Calculated properties

Within HSE06, YSc2GaN4 (Pm) (remark: without LO-TO splitting) is found to have a top optical phonon of 675 cm-1.
CsKNa2Te2 (#99) was studied in PBEsol (remark: without LO-TO splitting), where its top optical phonon equals 182 cm-1.
Within HSE06, ruthenium diboride (#59) (ε_biax = +0.5% in the (100) plane) (remark: without LO-TO splitting) is found to have a top optical phonon of 851 cm-1.
Within r²SCAN, 2H β-CuCNS (ε_biax = +0.5% in the (10-10) plane) (remark: without LO-TO splitting) is found to have a top optical phonon of 2201 cm-1. Experimentally, unstrained CuCNS (3-layer polytype, R3m) has a highest zone-centre phonon of 2173 cm⁻¹ (powder, Raman).
Within HISS, CaThF6 (#225) (remark: without LO-TO splitting) is found to have a top optical phonon of 578 cm-1.
Nb5Hf (#12) (-1.5% [100] uniaxial strain) was studied in PET-OMat-S (machine-learned potential) (remark: without LO-TO splitting), where its top optical phonon equals 189 cm-1.
Sc4As3S (Cmmm) was studied in HSE06 (remark: without LO-TO splitting), where its top optical phonon equals 294 cm-1.
LuAu4 (#139) was studied in PBEsol (remark: without LO-TO splitting), where its top optical phonon equals 182 cm-1.